When Pb2FeBiO6 [Fm-3m] is calculated with AM05, the net magnetic moment μ is 0.29 Bohr magnetons per atom.
We ran r2SCAN meta-GGA on the scandium chromium carbide ScCr4C4 [I4/m, no. 87] and found that its length of lattice vector a is 7.756 Å, its c lattice constant is 3.070 Å, its calculated density is 5.412 g/cm³, its mean distance to the closest neighbouring atom is 1.958 Å, its min. C–1NN distance is 1.889 Å and its first-shell C bond distance (max.) is 1.950 Å.
When the strontium ruthenium oxide SrRu2O6 [P-31m, no. 162] is calculated with PBEsol+DMFT, the largest persistent d-electron local moment in the paramagnet is 0.824 Bohr magnetons, the largest instantaneous d-shell magnetic moment is 1.868 Bohr magnetons and the mass enhancement m*/m is 1.968.
We ran MS-PBEl on PbHg2SSe2 [P3m1, no. 156] and found that its volume per atom is 24.6 Å^3/atom.
We ran r2SCAN meta-GGA on ordered Mg0.2Cd0.4Zn0.4O [I-4m2, no. 119] ((001) plane strained biaxially by +1.6%, remaining dimensions unchanged) and found that its calculated lowest direct band-gap energy E_dir is 0.823 eV.
We ran RS-DDH+SOC on C6H12Te2 [P-1] and found that its calculated band gap Eg is 2.65 eV.
We ran r2SCAN meta-GGA on the Ta-Co-Ir-Ni compound TaCoIrNi [Pmmm, no. 47] and found that its lowest zone-center optical phonon frequency (negative if imaginary) is 129.0 cm^-1.
We ran TM on the vanadium iridium gallium telluride V3IrGaTe8 [R3m, no. 160] and found that its density of states within about 0.4 eV of the Fermi energy is 0.477 states/eV per atom, its spin polarisation in the vicinity of the Fermi level is -34.50 % and its max. atomic spin moment ms is 0.558 Bohr magnetons.
We ran DFT (PBEsol) on the Co-Ru-Cu compound CoRu3Cu4 [P4mm, no. 99] and found that its density of states within about 0.2 eV of the Fermi energy is 0.786 states/eV per atom.
We ran HSE06 hybrid DFT on the Pt-Ag-Cu compound PtAgCu6 [P4/mmm, no. 123] and found that its calculated band gap Eg is 0.00 eV.
When Sc4BP2 [I4/mmm] is calculated with DFT (PBEsol), the E_form is -0.85 eV/atom.
We ran DFT-LDA on the potassium indium bismuth hydride KInBiH [P3m1, no. 156] and found that its elastic tensor component C33 is 20.49 GPa, its elastic tensor component C44 is 14.80 GPa, its ν_VRH is 0.242, its longitudinal sound speed in the polycrystalline material is 2.750 km/s, its polycrystalline shear wave velocity is 1.605 km/s and its θD from the mean sound velocity is 177.2 K.
When the Cu-Ni compound Cu3Ni [P63/mmc, no. 194] (in the Cu3Al lattice) is calculated with DFT (PBEsol), the calculated band gap Eg is 0.00 eV. Experimentally, unstrained Cu0.75Ni0.25 (alloy, Fm-3m) has a band gap of 0 eV (metallic, no gap).
When the Cr-Co compound CrCo2 [Cmcm, no. 63] ((001)-plane biaxial strain: -2%) is calculated with PET-OMat-S (machine-learned potential), the E_strained − E_unstrained is 12.99 meV per atom and the avg. in-plane stress (+ = tension) is -10.42 GPa.
When the Fe-Pt-Mn compound FePt2Mn [Pmmm, no. 47] is calculated with HSE06 hybrid DFT (remark: not the ground state; doubtful: it relaxed to a cell whose proportions differ from the given one's by over 8%), the E_form is -0.63 eV/atom.
We ran mBEEF on Ga4AlN2As3 [R3m, no. 160] and found that its density of states within about 0.2 eV of the Fermi energy is 0.060 states/eV per atom.
When the niobium aluminum nitride Nb3AlN2 [P63/mmc, no. 194] is calculated with HSE06 hybrid DFT, the density of states within about 0.4 eV of the Fermi energy is 0.475 states/eV per atom.
When C2H12Ga2N2 [P21/c] (at 4 GPa) is calculated with PET-OMat-S+D3(BJ) (machine-learned potential), the lowest zone-center optical phonon frequency (negative if imaginary) is 50.43 cm^-1.
We ran DFT (PBEsol) on the Hf-Au-Cu-Ga compound Hf4AuCu2Ga [R-3m, no. 166] and found that its density of states within about 0.2 eV of the Fermi energy is 0.902 states/eV per atom, its Voigt–Reuss–Hill shear modulus is 28.29 GPa, its E_Hill is 79.65 GPa, its elastic tensor component C11 is 196.2 GPa, its elastic tensor component C12 is 127.7 GPa and its elastic tensor component C13 is 108.0 GPa.
When CCl2F3I [Cmce] is calculated with SOGGA11-X, the calculated lowest direct band-gap energy E_dir is 5.323 eV.
We ran MS-B86bl on the W-Ru-Ni compound W2Ru5Ni [Amm2, no. 38] ((001)-plane biaxial strain: +2%) (remark: doubtful: the average over energy may be far from the value at the Fermi level itself, and can even change the other way) and found that its density of states within about 0.2 eV of the Fermi energy is 0.690 states/eV per atom.
When ordered W1.5Mo0.5CuRu5 [P4/mmm, no. 123] is calculated with DFT (PBEsol), the volume per atom is 13.7 Å^3/atom.
When the bismuth oxide Bi2O3 [P31c, no. 159] ((0001)-plane biaxial strain: -3.6%) is calculated with MACE-MPA-0 (machine-learned potential), the volume per atom is 16.0 Å^3/atom. As measured, unstrained Bi2O3 (P-421c) has a volume of 16.91 Å³/atom (diffraction).
We ran BEEF-vdW on Li4B4TeSSe6 [P1] and found that its calculated lowest direct band-gap energy E_dir is 2.140 eV.
We ran r2SCANh on C4H20Cl6Ir2O6 [P-1] (+1.6% biaxial strain in the (001) plane, other dimensions held) and found that its calculated lowest direct band-gap energy E_dir is 3.433 eV.
When the Ta-Cr-Mn compound Ta4CrMn3 [P4/mmm, no. 123] is calculated with vdW-DF-C09, the net magnetic moment μ is 0.00 Bohr magnetons per atom.
We ran HSE12 on trirutile-type Li2TiF6 and found that its calculated band gap Eg is 7.35 eV.
We ran WC on the chromium oxide Cr2O3 [Immm, no. 71] (parallel spin alignment) and found that its volume per atom is 10.2 Å^3/atom. When Cr2O3 (R-3c) is measured, the volume is 9.62 Å³/atom (diffraction).
When HfSn4Se10 [P-3m1] is calculated with rev-vdW-DF2, the conduction-band effective mass is 0.39 m0.
We ran DFT (PBEsol) on GdNiBi2 [P4/nmm] and found that its calculated density is 11.22 g/cm³, its mean distance to the closest neighbouring atom is 2.883 Å, its length of lattice vector a is 4.488 Å, its c lattice constant is 9.312 Å and its average first-shell bond length around the Bi site is 3.072 Å.
When the Mg-Ag-Cd compound Mg2Ag3Cd3 [P-6m2, no. 187] (-1.6% strain applied along the [1-100] axis) is calculated with PET-OMAD-S (machine-learned potential), the volume per atom is 18.2 Å^3/atom.
We ran r2SCAN+rVV10 on the hafnium zirconium vanadium telluride HfZr2VTe8 [C2/m, no. 12] and found that its calculated density is 6.687 g/cm³, its mean distance to the closest neighbouring atom is 2.847 Å, its length of lattice vector a is 27.51 Å, its b lattice parameter is 3.913 Å, its c lattice constant is 6.823 Å and its cell angle beta (conventional cell) is 104.3 °.